DFT results

r2SCANh gives Ca7SnTa12O38 [P1] (no spin) a V/N of 13.8 A^3/atom.
r2SCANh predicts that BaCa7Ti16O40 [Fmm2] has a V/N of 12.9 A^3/atom.
hybrid DFT (HSE06) gives Y3ScO6 [R-3] a V/N of 14.0 A^3/atom.
DFT (r2SCAN) gives CoCu [R-3m] a V/N of 11.1 A^3/atom.
DFT (r2SCAN) gives MnGaAl [P4/nmm] a V/N of 14.9 A^3/atom.
DFT (r2SCAN) gives Ni5RhIn3Sn3 [Pmm2] a V/N of 17.4 A^3/atom.
r2SCAN+rVV10 predicts that Ag8Hg16In7TcSe32 [P1] has a V/N of 27.9 A^3/atom.
DFT (r2SCAN) predicts that CuPSe [Pnma] has a V/N of 19.3 A^3/atom.
DFT (LDA) gives Ba4BiS2 [Cmcm] a V/N of 36.0 A^3/atom.
r2SCAN+rVV10 gives Cd3ZnSe4 [P-43m] a V/N of 26.8 A^3/atom.
DFT (r2SCAN) gives Y2N [R-3m] a V/N of 21.2 A^3/atom.
r2SCAN+U predicts that GaV2O6 [Cm] has a V/N of 12.4 A^3/atom.
DFT (r2SCAN) gives chalcopyrite AgGaTe2 a V/N of 30.7 A^3/atom. In the lab, it shows a volume of 29.51 Å³/atom (diffraction).
DFT (r2SCAN) predicts that griceite (LiF) (no spin) has a V/N of 7.9 A^3/atom. In experiments on LiF (Fm-3m), the volume is 8.17 Å³/atom (diffraction).
DFT (r2SCAN) gives β-Ca3Al2N4 a V/N of 13.2 A^3/atom. Measurements on it find a volume of 13.42 Å³/atom (293 K, diffraction).
DFT (r2SCAN) gives CuGeAsS [Pmn2_1] a V/N of 20.1 A^3/atom.
r2SCAN+U gives denningite-type CuMnTe4O10 a V/N of 15.4 A^3/atom.
DFT (r2SCAN) predicts that Mn5Zn2Si [I4/mmm] has a V/N of 12.8 A^3/atom.
DFT (r2SCAN) gives ZrGa3 [I4/mmm] a V/N of 17.2 A^3/atom. Experiment gives ZrGa3 (I4/mmm) a volume of 17.21 Å³/atom (diffraction).
r2SCAN+rVV10 predicts that NiRu11O48 [P1] has a V/N of 14.3 A^3/atom.
r2SCAN+rVV10 gives Ag2CdSiTe2Se2 [P1] a V/N of 27.9 A^3/atom.
HSE06+D3 gives Bi4CdSe7 [P-3m1] a V/N of 26.4 A^3/atom.
DFT-PBEsol gives Cu3Ge [P63/mmc] a V/N of 12.2 A^3/atom.
r2SCAN+rVV10 predicts that Sc5Bi4Se [I4/mmm] has a V/N of 25.5 A^3/atom.
DFT (r2SCAN) gives NaMgGa4 [Immm] a V/N of 19.4 A^3/atom.
DFT (r2SCAN) predicts that V4Cr5 [I4/mmm] has a V/N of 12.7 A^3/atom.
DFT (r2SCAN) predicts that LaNi4Sb3O12 [P1] has a V/N of 11.6 A^3/atom.
DFT (r2SCAN) gives PuNiIn5 [P4/mmm] a V/N of 22.5 A^3/atom.
r2SCAN+rVV10 predicts that Ag2CdSnSe3S [P1] has a V/N of 26.3 A^3/atom.
DFT (r2SCAN) predicts that Sc6MoO12 [R-3] has a V/N of 11.3 A^3/atom.
DFT (r2SCAN) gives V2B [I4/mcm] a V/N of 10.4 A^3/atom.
r2SCAN+U predicts that Ag2CuCoO4 [P2/m] has a V/N of 11.3 A^3/atom.